Calculated properties

DFT-LDA run on GeBi₄Te₇ (space group No. 164) (remark: doubtful: it includes the strain energy of another functional's geometry) finished: formation energy = -0.17 eV per atom [measured: formation enthalpy = -191 kJ/mol (quantitative DTA)]
PET-MAD-S 1.6 (machine-learned potential) run on PdPt₃GeSi₃ (space group No. 6) finished: formation energy = -0.60 eV per atom
DFT-LDA run on NbTa₂TiO₈ (space group No. 65) (remark: doubtful: it includes the strain energy of another functional's geometry) finished: formation energy = -3.07 eV per atom
DFT (PBEsol) run on ScLa₃O₆ (space group No. 156) finished: formation energy = -3.45 eV per atom
PET-OMat-S (machine-learned potential) run on VPt₂Si (space group No. 11) finished: formation energy = -0.44 eV per atom
DFT (PBE) run on Ge₃Hf₃N₈ (space group No. 5) (remark: doubtful: it includes the strain energy of another functional's geometry) finished: formation energy = -0.69 eV per atom
WC run on HgNa₄As₂ (space group No. 166) finished: formation energy = -0.42 eV per atom
DFT (PBEsol) run on Mo₂SeTe₃ (space group No. 156) (remark: doubtful: it includes the strain energy of another functional's geometry) finished: formation energy = -0.34 eV per atom